Computed values

zirconium rhodium zinc germanide (Zr3RhZn3Ge2) in P-62m was studied in HSE (remark: doubtful: it includes the strain energy of another functional's geometry), where its heat of formation equals -0.75 eV per atom.
Within MS-B86bl, Sn2TiS3Se3 in R3 (remark: doubtful: it includes the strain energy of another functional's geometry) is found to have a heat of formation of -0.54 eV per atom.
the Sc-Ni-Ga compound Sc2NiGa in P4/mmm was studied in GGA-PBEsol, where its heat of formation equals -0.58 eV per atom.
AuSn in Cmcm was studied in LAK (remark: doubtful: it includes the strain energy of another functional's geometry), where its heat of formation equals 0.08 eV per atom. When AuSn (P63/mmc) is measured, the formation enthalpy is -30.5 kJ/mol (at 273 K, by metal solution calorimetry).
Within r²SCAN, Ta2CoRu5 in I4/mmm is found to have a heat of formation of -0.16 eV per atom.
hafnium vanadium gallium nitride (HfV3Ga2N2) in P3m1 was studied in r²SCAN, where its heat of formation equals -0.89 eV per atom.
the Mg-Ti-Mo compound MgTi2Mo in P4/mmm was studied in optB88-vdW, where its heat of formation equals -0.04 eV per atom.
Ti4Se7S in Cm was studied in r²SCAN (remark: doubtful: it includes the strain energy of another functional's geometry), where its heat of formation equals -1.32 eV per atom.
Within r²SCAN+rVV10, Cd2Hg2SeS2Te in Pm (remark: doubtful: it includes the strain energy of another functional's geometry) is found to have a heat of formation of -0.44 eV per atom.
Within MACE-MPA-0 (machine-learned potential), TlAsTe2 in R3m is found to have a heat of formation of -0.15 eV per atom.
Within MACE-MPA-0 (machine-learned potential), thoreaulite (SnTa2O6) is found to have a heat of formation of -2.70 eV per atom.
Within HSE, Nb4CN3 in Cmm2 (remark: doubtful: it includes the strain energy of another functional's geometry) is found to have a heat of formation of -1.04 eV per atom.
strontium palladium arsenide (Sr3PdAs4) in Immm was studied in PET-OMAD-S (machine-learned potential), where its heat of formation equals -0.91 eV per atom.
rubidium indium hydride (Rb2InH5) in I4mm was studied in GGA-PBEsol, where its heat of formation equals -0.07 eV per atom.
Within PET-OMAD-S (machine-learned potential), In6P5As in Pmm2 is found to have a heat of formation of -0.20 eV per atom.
Within TM, TiPt2Cu in I4/mmm is found to have a heat of formation of -0.75 eV per atom.
Within DFT-LDA, NbRu2CN2 in Amm2 (remark: doubtful: it includes the strain energy of another functional's geometry) is found to have a heat of formation of -0.35 eV per atom.
Within optB86b-vdW, Zn2Cd3SSe4 in Imm2 (remark: doubtful: it includes the strain energy of another functional's geometry) is found to have a heat of formation of -0.62 eV per atom.
Al3P2As in P-4m2 was studied in PET-OMat-S+D3(BJ) (machine-learned potential), where its heat of formation equals -0.52 eV per atom.
silver calcium tin sulfide (Ag2CaSnS4) in I-42m was studied in MS0, where its heat of formation equals -0.72 eV per atom.
TaAl2 in P4/nmm was studied in HSE (remark: doubtful: it includes the strain energy of another functional's geometry), where its heat of formation equals 0.25 eV per atom.
Within r²SCAN+rVV10, iron indium boride (Fe2InB2) in Cmmm (remark: not the ground state; doubtful: it includes the strain energy of another functional's geometry) is found to have a heat of formation of -0.03 eV per atom.
Within SevenNet-0 (machine-learned potential), yttrium scandium indium nitride (YSc2In2N5) in I4/mmm is found to have a heat of formation of -1.02 eV per atom.
Within PET-OMat-S (machine-learned potential), Al3PAs2 in Cmc21 is found to have a heat of formation of -0.53 eV per atom.
Al3As2Sb in I-4m2 was studied in PBEsol+D3(BJ) (remark: doubtful: it includes the strain energy of another functional's geometry), where its heat of formation equals -0.22 eV per atom.
Ca2P2O7 (calcium pyrophosphate) in C2/m was studied in TPSS (remark: doubtful: it includes the strain energy of another functional's geometry), where its heat of formation equals -2.79 eV per atom. In experiments on Ca2P2O7 (beta, P41), the formation enthalpy is -3338.8 kJ/mol (298 K).
Within HSE, the Ca-Pd-Zn-Ag compound Ca4Pd4ZnAg in C2/m is found to have a heat of formation of -0.73 eV per atom.
Within HSE, scandium indium gold oxide (ScIn2AuO6) in P-1 is found to have a heat of formation of -1.69 eV per atom.
Within r²SCAN+D3(BJ)-ATM, SrCaYAgSe4 in P2/m is found to have a heat of formation of -1.87 eV per atom.
Within SCAN, the Hf-Mn-Pt-Rh compound HfMnPtRh in F-43m (remark: doubtful: it includes the strain energy of another functional's geometry) is found to have a heat of formation of -0.94 eV per atom.
Within PET-OMat-S (machine-learned potential), NaSr4B3N6 in Im-3m is found to have a heat of formation of -1.12 eV per atom.
the Fe-Mn-Pt-Ni compound FeMn2Pt2Ni4 in Immm was studied in HSE (remark: not the ground state; doubtful: it relaxed to a cell whose proportions differ from the given one's by over 8%), where its heat of formation equals -0.40 eV per atom.